When triclinic ordered Hf0.25Zr0.75S2 [P1, #1] is calculated with HSE06@PBE, the computed smallest direct gap is 2.019 eV.
We ran PBEsol on rhombohedral ordered ScIn0.5Al0.5O3 [R3, #146] (6 GPa) and found that its volume is 10.7 Å³ per atom.
When Mn3NiSn2O8 [Imma] is calculated with PBE+U, the volume is 12.7 Å³ per atom.
We ran PBEsol on YInN2 [P4/mmm] and found that its volume is 13.7 Å³ per atom.
When monoclinic ScGa2Al3N6 [Cm, #8] is calculated with PET-MAD-S 1.6 (machine-learned potential), the lowest optical phonon at the zone centre (negative if imaginary) is 142.8 cm⁻¹.
When Cr2AlB2 [Cmmm] is calculated with LDA (VWN), the density of states within about 0.2 eV of the Fermi level is 0.502 states/eV per atom.
When trigonal ZrAlMo4N6 [P-3m1, #164] is calculated with r²SCAN+rVV10, the density of states within about 0.4 eV of the Fermi level is 0.345 states/eV per atom.
We ran PBE on hexagonal titanium dioxide [P6222, #180] ((10-10) plane strained biaxially by +2%, remaining dimensions unchanged) and found that its mean distance to the nearest neighbour is 1.838 Å, its shortest distance from O to its first shell of neighbours is 1.837 Å and its longest distance from O to its first shell of neighbours is 1.842 Å.
We ran GFN1-xTB (tight binding) on Ga5BP6 [Cm] and found that its volume is 20.6 Å³ per atom.
We ran PBEsol on orthorhombic FeNiB2 [Pmn21, #31] (+2% biaxial strain parallel to (001)) and found that its volume is 7.9 Å³ per atom.
We ran LDA on WMoSe2Te2 [P-6m2] and found that its computed band gap is 0.47 eV.
We ran non-SCC DFTB (tight binding) on wurtzite silicon carbide (10 GPa) and found that its enthalpy relative to the zinc blende structure is 17.32 meV/atom.
When tetragonal K2OsH5Br [I4mm, #107] is calculated with SevenNet-l3i5 (machine-learned potential) (remark: not the ground state; doubtful: it relaxed to a cell whose proportions differ from the given one's by over 8%), the volume is 20.0 Å³ per atom.
When monoclinic ordered Sn0.125Ge0.875 [Cm, #8] (+2% biaxial strain parallel to (001)) is calculated with GFN1-xTB (tight binding), the volume is 25.7 Å³ per atom.
We ran MACE-MPA-0 (machine-learned potential) on rhombohedral PbSc2B2O7 [R32, #155] and found that its energy of formation is -2.77 eV per atom.
We ran PBEsol on monoclinic ordered Ge2.5Si0.5N4 [Pm, #6] (+1% biaxial strain parallel to (100)) and found that its lattice constant a is 7.943 Å, its lattice constant b is 3.085 Å, its lattice constant c is 8.068 Å, its density is 4.899 g/cm³, its mean distance to the nearest neighbour is 1.814 Å and its shortest distance from N to its first shell of neighbours is 1.742 Å.
When hexagonal TlGaBiI [P63mc, #186] is calculated with rSCAN (remark: doubtful: it includes the strain energy of another functional's geometry), the energy of formation is -0.05 eV per atom.
When orthorhombic Ca3ZnO4 [Pmm2, #25] is calculated with PBEsol, the density is 3.473 g/cm³, the mean distance to the nearest neighbour is 2.158 Å, the lattice constant a is 3.813 Å, the lattice constant b is 4.684 Å, the lattice constant c is 6.682 Å and the mean distance from the Ca site to its 5 nearest neighbours is 2.288 Å.
When MgTe [Fm-3m] (+1% biaxial strain in the (001) plane) is calculated with PBE, the volume is 27.9 Å³ per atom. As measured, unstrained MgTe (P63mc) has a volume of 33.00 Å³/atom (diffraction).
When MoW2NbC4 [Pmm2] (at 5 GPa) is calculated with LDA, the density of states within about 0.2 eV of the Fermi level is 0.349 states/eV per atom.
We ran PBE on Cd2STe [R3m] and found that its elastic constant C44 is 11.92 GPa, its Poisson's ratio (Hill average) is 0.348, its longitudinal speed of sound in a polycrystal is 3.437 km/s, its transverse speed of sound in a polycrystal is 1.661 km/s and its elastic Debye temperature is 177.0 K.
When orthorhombic VWCN [Pmm2, #25] is calculated with LDA, the density of states within about 0.2 eV of the Fermi level is 0.142 states/eV per atom.
When tetragonal ordered MgZr0.5Ti0.5O3 [I4mm, #107] (5 GPa) is calculated with PBE, the volume is 12.9 Å³ per atom.
We ran HSE06 on a 2D slab of GST124 and found that its computed smallest direct gap is 0.878 eV.
When HfSi3O8 [P3] is calculated with HSE06, the computed smallest direct gap is 6.693 eV.
When monoclinic TiWO5 [Pm, #6] (2.5 GPa) is calculated with PBEsol, the volume is 11.7 Å³ per atom.
We ran r2SCAN on trigonal TiTa2Nb3N6 [P3m1, #156] (-0.8% biaxial strain parallel to (0001)) and found that its density of states within about 0.4 eV of the Fermi level is 0.277 states/eV per atom, its energy relative to the unstrained cell is 3.494 meV/atom and its mean in-plane stress, positive in tension is -6.330 GPa.
We ran PBE+D3(BJ) on Al2O3 [R-3] (+2% uniaxial strain along [0001]) and found that its volume is 9.2 Å³ per atom. In experiments on unstrained Al2O3 (R-3c), the volume is 8.50 Å³/atom (diffraction).
We ran r2SCAN on La2ScAlO6 [P-6m2] (on the lattice of Y2ScAlO6) and found that its computed band gap is 3.68 eV.
When ScInN2 [P3m1] (+2.4% biaxial strain in the (0001) plane) is calculated with MACE-MPA-0 (machine-learned potential), the volume is 15.5 Å³ per atom.
When tetragonal Co2Pd3Si10 [I4/mmm, #139] is calculated with r²SCAN+rVV10, the energy of formation is -0.28 eV per atom.
We ran LDA on rhombohedral ordered HgS0.6Se0.4 [R3m, #160] (-1% biaxial strain parallel to (0001)) and found that its computed band gap is 0.00 eV.